DFT results

- NiCo2Ga3 (P4/mmm): DFT-PBEsol DOS within ~0.2 eV of E_F 0.523 states/eV per atom, G_VRH 65.21 GPa, Young's modulus E in the Hill approximation 175.7 GPa, elastic constant C11 262.5 GPa, elastic constant C12 141.4 GPa, elastic constant C13 178.2 GPa
- TiAl (Cm): BEEF-vdW DOS within ~0.2 eV of E_F 0.542 states/eV per atom
- VMoAs2 (P-3m1), keeping the VMoP2 lattice: SCAN+rVV10 DOS within ~0.2 eV of E_F 0.462 states/eV per atom, mean Fermi speed 3.962 10⁵ m/s
- awaruite (Ni3Fe): PBEsol+SOC DOS within ~0.2 eV of E_F 0.791 states/eV per atom, max. atomic spin moment m_s 2.855 μ_B, magnitude of the largest atomic orbital magnetic moment 0.056 μ_B; vs measured: ordered moment = 2.97 μB (for Fe, neutron diffraction)
- W3Al5 (Pmmm): rev-vdW-DF2 DOS within ~0.2 eV of E_F 0.490 states/eV per atom
- Ba2ScO4 (I4/mmm): HSEsol DOS within ~0.2 eV of E_F 0.651 states/eV per atom
- AgAuS2 (C2/m): DFT-PBEsol DOS within ~0.2 eV of E_F 0.137 states/eV per atom
- Pb2Se3 (R-3m): SCAN DOS within ~0.2 eV of E_F 0.543 states/eV per atom
- AlWCN (P3m1): AM05 DOS within ~0.2 eV of E_F 0.248 states/eV per atom, mean Fermi speed 3.974 10⁵ m/s
- IrPdGe4 (P4/mmm), on the lattice of IrNiGe4: DFT-PBEsol DOS within ~0.2 eV of E_F 0.240 states/eV per atom
- Hg4S2SeTe (C2/m), on the lattice of Pb4S2SeTe: DFT-HSE06 (remark: doubtful: a control may not isolate what it is meant to, or may not be quite as described) DOS within ~0.2 eV of E_F 0.152 states/eV per atom
- LaPdZnGe2 (I-4m2), (110) biaxial strain, ε = +2%: DFT-r2SCAN DOS within ~0.2 eV of E_F 0.246 states/eV per atom, strain energy 7.640 meV atom⁻¹, mean in-plane stress (negative in compression) 3.072 GPa
- Hf3SSe4Te (P3m1), under uniaxial strain of -1% in the [11-20] direction: rVV10 DOS within ~0.2 eV of E_F 0.200 states/eV per atom, strain energy 0.840 meV atom⁻¹, uniaxial stress (tension positive) -0.927 GPa
- Au5InGe (P4/mmm): DFT (LDA) DOS within ~0.2 eV of E_F 0.346 states/eV per atom
- Nb3Mo (Fm-3m): r²SCAN+SOC DOS within ~0.2 eV of E_F 1.073 states/eV per atom, mean Fermi speed 5.839 10⁵ m/s
- CdSn2Se2Te (P3m1), (0001) biaxial strain, ε = -3%: DFT-PBEsol DOS within ~0.2 eV of E_F 0.098 states/eV per atom, strain energy 10.63 meV atom⁻¹, mean in-plane stress (negative in compression) -2.154 GPa
- ZrHfNiSi3 (Amm2): DFT (LDA) DOS within ~0.2 eV of E_F 0.568 states/eV per atom
- FeBi2 (I4/mcm): HISS DOS within ~0.2 eV of E_F 0.406 states/eV per atom, spin polarization near the Fermi level 13.91 %, max. atomic spin moment m_s 3.484 μ_B
- WAg (P4/nmm): MS1 DOS within ~0.2 eV of E_F 0.393 states/eV per atom
- HfSe (P-6m2), on the lattice of TiSe: DFT-r2SCAN DOS within ~0.2 eV of E_F 0.075 states/eV per atom
- BiAuF6 (Fm-3m): DFT-PBEsol (remark: doubtful: a missing or small moment may come from starting with too little spin, or none) DOS within ~0.2 eV of E_F 0.446 states/eV per atom
- rhombohedral Ni3C: DFT (LDA) DOS within ~0.2 eV of E_F 0.650 states/eV per atom
- Ta3TiC2 (Pm): DFT-PBEsol DOS within ~0.2 eV of E_F 0.651 states/eV per atom, Drude plasma energy ħω_p averaged over directions 3.718 eV, (ρλ)_avg over directions 12.47 10⁻¹⁶ Ω m²
- Mg2NbAg3 (P4/mmm), keeping the Mg2NbPd3 lattice: AM05 DOS within ~0.2 eV of E_F 0.430 states/eV per atom
- MnPt5 (Cmmm): SCAN+rVV10 DOS within ~0.2 eV of E_F 0.761 states/eV per atom, spin polarization near the Fermi level 19.80 %, max. atomic spin moment m_s 4.100 μ_B
- CsAgAsCl6 (C2): SCAN+rVV10 (remark: doubtful: the average over energy may be far from the value at the Fermi level itself, and can even change the other way) DOS within ~0.2 eV of E_F 0.579 states/eV per atom
- Mn3PdC (Pm-3m): DFT (LDA) (remark: not the ground state) DOS within ~0.2 eV of E_F 1.407 states/eV per atom, max. atomic spin moment m_s 0.000 μ_B, spin polarization near the Fermi level -10.09 %
- Sr2PtAl (R3m): r²SCAN+SOC DOS within ~0.2 eV of E_F 0.776 states/eV per atom, mean Fermi speed 4.218 10⁵ m/s
- Y2PtGa3 (Cm): DFT (LDA) DOS within ~0.2 eV of E_F 0.460 states/eV per atom
- Ir, under uniaxial strain of -1.5% in the [111] direction: DFT-HSE06 DOS within ~0.2 eV of E_F 0.709 states/eV per atom, mean Fermi speed 9.652 10⁵ m/s
- Mo2VC2 (R-3m), on the lattice of Ta2VC2: DFT (LDA) DOS within ~0.2 eV of E_F 0.687 states/eV per atom
- NiPtAl2 (P4/mmm): DFT (LDA) DOS within ~0.2 eV of E_F 0.416 states/eV per atom, mean Fermi speed 6.604 10⁵ m/s